DFT results

Compound, Space group, Case, Theory, Remark, Volume [Å^3/atom], observed
Li₂CoCl₄, "Cmmm, No. 65", +0.5% uniaxial strain along [010], SevenNet-l3i5 (machine-learned potential), -, 19.4, -
MgPb₂Se₂Te, "Imm2, No. 44", +0.75% biaxial strain in the (010) plane, MACE-MPA-0 (machine-learned potential), -, 29.4, -
AlCoPtNi, "Pmmm, No. 47", -2% uniaxial strain along [001], PET-OMat-S (machine-learned potential), -, 12.6, -
cuprite Cu₂O, -, -, DFT (r2SCAN), -, 12.8, volume = 12.96 Å³/atom (diffraction)
AlCu, "Pm-3m, No. 221", -, DFT (PBE), -, 13.4, AlCu (C2/m): volume = 14.03 Å³/atom (diffraction)
MgZnO₂, "P4/mmm, No. 123", -, DFT (LDA), -, 9.2, -
Ag3In4, I4/mmm, -3% biaxial strain in the (001) plane, PET-OMat-S (machine-learned potential), -, 21.5, -
Dy₂IrNi, "Fm-3m, No. 225", -, DFT (r2SCAN), -, 19.3, -
CuGaO₂, "P-6m2, No. 187", -, DFT (PBEsol), -, 11.3, CuGaO2 (R-3m): volume = 11.32 Å³/atom (diffraction)
In2Ga, P-62m, -, DFT (PBEsol), -, 22.9, -
otavite (CdCO₃), -, -3.6% biaxial strain in the (10-10) plane, DFT (PBE), -, 11.6, unstrained CdCO3 (R-3c): volume = 11.39 Å³/atom (diffraction)
TiTaAl₂, "Pmmm, No. 47", -, DFT (PBEsol), -, 16.0, -
AlHf₂VO₈, "I-4, No. 82", +2.4% biaxial strain in the (001) plane, DFT (PBE), -, 10.8, -
Cu, Fm-3m, -, DFT (PBEsol), -, 11.4, "volume = 11.79 Å³/atom (293 K, diffraction)"
hexagonal CrSi₂, -, +1.2% uniaxial strain along [0001], DFT (r2SCAN), -, 11.7, unstrained CrSi2 (P6422): volume = 12.02 Å³/atom (diffraction)
cubic BaTiO₃, -, +1.2% biaxial strain in the (001) plane, PET-OMat-S (machine-learned potential), -, 13.3, "unstrained BaTiO3 (Pm-3m): volume = 13.14 Å³/atom (298 K, diffraction)"
Sn, Ia-3, -, GFN1-xTB (tight binding), -, 30.0, Sn (I41/amd): volume = 27.05 Å³/atom (diffraction)
Pb₃HfSn₂O₉, "Cmmm, No. 65", -, MACE-MPA-0 (machine-learned potential), -, 14.1, -
Y₂Sc₅GaN₈, "C222, No. 21", -, optB86b-vdW, -, 12.0, -
ScGaAl₂N₄, "P2/m, No. 10", -, DFT (PBEsol), -, 9.3, -
NiAg2Cu4, I4mm, -, EAM (force field), doubtful: it relaxed to a cell whose proportions differ from the given one's by over 8%, 13.6, -
SiGe, "Pmma, No. 51", -, DFT (LDA), -, 20.6, -
In₄Ga₄SSe₇, "Pm, No. 6", -2.4% uniaxial strain along [010], r2SCAN+D3(BJ), -, 26.3, -
bcc K, -, -, rev-vdW-DF2, -, 72.0, "volume = 71.77 Å³/atom (66 K, diffraction)"
HfTi₃N₄, "C2/m, No. 12", +2.4% biaxial strain in the (100) plane, GFN1-xTB (tight binding), -, 9.7, -
FeCo₂Ni, "P4/mmm, No. 123", +1% biaxial strain in the (100) plane, DFT (PBEsol), -, 10.6, -
rutile GeO₂, -, -, PBE+D3, -, 9.9, volume = 9.21 Å³/atom (diffraction)
InFe3O6, R3, -1.5% biaxial strain in the (0001) plane, PET-OMat-S (machine-learned potential), -, 11.0, -
alpha-CsSnI₃, -, +1% uniaxial strain along [001], SevenNet-l3i5 (machine-learned potential), -, 50.0, "unstrained CsSnI3 (Pnma): volume = 43.59 Å³/atom (300 K, diffraction)"
CaMg2Sb2, P-3m1, +1.5% biaxial strain in the (0001) plane, PET-OMAD-S+D3(BJ) (machine-learned potential), -, 26.8, unstrained CaMg2Sb2 (P-3m1): volume = 28.51 Å³/atom (diffraction)
SnGeSe₄, "I-4, No. 82", -, WC, doubtful: it relaxed to a cell whose proportions differ from the given one's by over 8%, 28.3, -
PtNiSi₂, "Pmc2₁, No. 26", +1.5% biaxial strain in the (100) plane, DFT (PBE), -, 13.9, -